First-principles data

Within rev-vdW-DF2, a 2D form of PbSe (Cmcm, #63) (3 layers) is found to have a mean distance to the nearest neighbour of 2.836 Å, a height between the outermost atoms of 14.84 Å and a mean spacing of the layers of 5.997 Å. Within DFT (PBE), a neutral cadmium vacancy defect (site 5 of 6) in Cd6SSe5 (Cm, #8) (24-atom cell) (remark: doubtful) is found to have a net spin moment of the cell of 0.333 μB and a largest spin moment on one atom of 0.076 μB. Within r²SCAN+rVV10, hexagonal perovskite RbNiCl3 is found to have a shear modulus (Hill average) of 9.08 GPa, a Young's modulus (Hill average) of 24.30 GPa, an elastic constant C11 of 45.53 GPa, an elastic constant C12 of 14.92 GPa, an elastic constant C13 of 9.80 GPa and an elastic constant C33 of 66.17 GPa. In experiments on it, the C11 is 37.1 GPa (295 K, Brillouin scattering) and the C33 is 54.2 GPa (at room temperature, by Brillouin scattering). The (110) surface of anatase TiO2 (I41/amd) (6.6 Å film) was studied in DFT-LDA, where its ionization potential equals 6.79 eV. In experiments on TiO2 (anatase, I41/amd), the ionisation energy is 7.3 eV (valence band maximum relative to vacuum). An aluminum atom occupying an iron lattice site (next to 6 Fe and 5 Ge) in Fe3Ge2 (P-6m2, #187) (11.1% Al) was studied in DFT (PBEsol), where its density of states within about 0.4 eV of the Fermi level equals 0.812 states/eV per atom, its spin polarisation near the Fermi level equals -35.92 %, its net spin moment of the cell equals 11.99 μB and its largest spin moment on one atom equals 1.786 μB. A neutral selenium antisite on the mercury site in CdHgBe3Se5 (Imm2, #44) (50-atom cell, from the pure elements) was studied in DFT (PBE), where its defect formation energy equals 1.28 eV. Within DFT (PBEsol), a neutral O vacancy (next to 3 Sn) in Sn3SiO8 (Cmmm) (24-atom cell, from the pure elements) is found to have a defect formation energy of 4.08 eV. Within PBE+D3(BJ), neutral interstitial selenium in Sn2GeSSe5 (P1, #1) (36-atom cell) is found to have a largest shift of a host atom of 1.996 Å. The (001) surface of AuBe (P213) (7.0 Å film) was studied in DFT (PBEsol), where its mean distance to the nearest neighbour equals 2.365 Å, its distance between the film's outermost nuclei equals 5.282 Å and its shortest distance between two atoms equals 2.339 Å. A neutral nickel antisite on the magnesium site in C15b Laves phase CaMgNi4 (24-atom cell, from the pure elements) was studied in DFT-LDA (remark: doubtful: it includes the strain energy of another functional's geometry), where its defect formation energy equals 1.71 eV. Within r2SCAN meta-GGA, a (010)-oriented film of Fe2Co (about 8 Å thick ({110} on the underlying cubic axes), with Mn for the outermost Fe) is found to have a density of states within about 0.2 eV of the Fermi level of 0.712 states/eV per atom, a spin polarisation near the Fermi level of -55.74 % and a largest spin moment on one atom of 3.490 μB. Hf6C5(110) surface (C2/m, #12) (14.1 Å film) was studied in r2SCAN meta-GGA, where its calculated band gap equals 0.00 eV. A sheet of PbGeO2 (Pc) (2 layers) was studied in DFT-LDA, where its calculated smallest direct gap equals 2.486 eV. Zn substituting for B in calcite-type GaBO3 (R-3c) (1 in 8) was studied in SevenNet-l3i5 (machine-learned potential), where its substitution energy equals 5.63 eV. A nitrogen atom occupying an oxygen lattice site (site 3 of 3) in Ta2O5 (Cmmm, #65) (20% N) was studied in DFT-LDA, where its calculated widest gap near the Fermi level equals 1.505 eV and its calculated gap between filled and empty levels equals 0.000 eV. In the lab, Ta2O5 (phase not stated) shows a band gap of 4.0 eV (n-type). Within DFT-LDA, the (100) surface of FeCoNi (I4mm) (6.2 Å film) is found to have a density of states within about 0.2 eV of the Fermi level of 1.122 states/eV per atom, a spin polarisation near the Fermi level of -68.78 % and a largest spin moment on one atom of 2.951 μB.